Compound & Symmetry & Case & Method & Remark & Result & observed \\
\hline
YRu$_{2}$GeSi & I4mm & +1% isotropic strain within the (001) plane & r2SCAN+SOC & - & strain energy 3.120 meV/atom; direction-averaged in-plane stress σ$_{ip}$ (positive for tension) 2.912 GPa & - \\
intermetallic Rb$_{2}$CdZnBi$_{2}$ & P$\bar{6}$m2 & in the unit cell of Rb$_{2}$CdZnSb$_{2}$ & LDA & - & computed band gap 0.00 eV & - \\
intermetallic Cu$_{5}$Sn & C2/m & - & PBEsol & - & average volume per atom 13.0 Å³ per atom & - \\
intermetallic Ta$_{4}$V$_{4}$Al$_{3}$Sn & P2/m & - & MACE-MPA-0 (machine-learned potential) & - & enthalpy of formation -0.15 eV/atom & - \\
intermetallic Ba$_{2}$CuZn & R3m & - & PBEsol & - & computed band gap 0.00 eV & - \\
FeIrRhGe (iron iridium rhodium germanide) & F$\bar{4}$3m & - & MS-PBEl & - & average volume per atom 13.5 Å³ per atom & - \\
ZrTiSnSe6 & P3m1 & +0.5% uniaxial strain along [0001] & HSE06+D3 & - & computed smallest valence-to-conduction band gap at the same k-point 0.927 eV; strain energy 0.053 meV/atom; uniaxial stress (tension positive) 0.117 GPa & - \\
SrGa2Bi & P4/mmm & on the lattice of SrSn2Bi & vdW-DF3-opt1 & without LO-TO splitting & highest-frequency Γ mode without LO–TO splitting 125 1/cm & - \\
RbKPdBr$_{4}$ (rubidium potassium palladium bromide) & Pmmm & shear strain of +2.25% between the [001] and [100] directions & r2SCANh & - & computed band gap 2.32 eV & - \\
Cu$_{2}$AlGaI$_{8}$ (copper aluminum gallium iodide) & C2 & - & BEEF-vdW & - & enthalpy of formation -0.69 eV/atom & - \\
Pt3SeS3Te2 & P3m1 & +2.4% biaxial strain in the (0001) plane & HSE06+D3(BJ) & - & computed band gap 0.00 eV & - \\
GaAlTeS & P3m1 & -2.4% isotropic strain within the (0001) plane & PBEsol on HSE06 bands+SOC & doubtful & one-third of the trace of the hole mobility tensor at 300 K 216.4 cm²/(V s); ⟨μ$_{h}$⟩ in the strained plane (300 K) 324.4 cm²/(V s); 300 K hole mobility in the direction normal to the strained plane 0.343 cm²/(V s) & - \\
B2AsSb & P-4m2 & -1.5% uniaxial strain along [001] & r2SCAN & - & computed band gap 0.84 eV & - \\
PdCu$_{4}$Sb (palladium copper antimonide) & F$\bar{4}$3m & shear strain of +2.25% between the [001] and [110] directions & HSE06 & - & near-Fermi-level density of states (DOS, window half-width ≈ 0.2 eV) 0.348 states/eV per atom; strain energy 1.083 meV/atom; shear stress τ 1.099 GPa & - \\
YTl$_{2}$BiS$_{4}$ (yttrium thallium bismuth sulfide) & P2/m & - & r2SCAN & - & static dielectric constant ε$_{0}$ 48.8 & - \\
Zr$_{2}$S (zirconium sulfide) & P$\bar{3}$m1 & - & PBEsol & - & average volume per atom 19.7 Å³ per atom & - \\
CaTlSeBr & R3m & - & LDA (VWN) & - & hole effective mass (harmonic mean over directions) 0.497 mₑ & - \\
2H-copper aluminum dioxide & P6$_{3}$/mmc & +1.6% isotropic strain within the (10$\bar{1}$0) plane & LDA & - & average volume per atom 9.8 Å³ per atom & unstrained CuAlO2 (P63/mmc): volume = 9.99 Å³/atom (diffraction) \\
In2AlNSb2 & P3m1 & at 4 GPa & HSE06 & - & computed band gap 0.00 eV & - \\
MgGa2Ge & P4/mmm & - & HSE06 & - & average volume per atom 18.4 Å³ per atom & - \\
V8Pt & I4/mmm & - & AM05 & doubtful: it includes the strain energy of another functional's geometry & enthalpy of formation -0.20 eV/atom & - \\
Sc$_{2}$AlF$_{9}$ (scandium aluminum fluoride) & P$\bar{3}$m1 & -0.8% isotropic strain within the (0001) plane & r2SCAN & - & static dielectric constant ε$_{0}$ 6.4 & - \\
KRhTe2 & P-3m1 & - & r2SCAN+D3(BJ)-ATM & - & hole effective mass (harmonic mean over directions) 0.648 mₑ & - \\
Hf$_{4}$GeC$_{3}$ & Pm$\bar{3}$m & - & MS2 & - & enthalpy of formation -0.49 eV/atom & - \\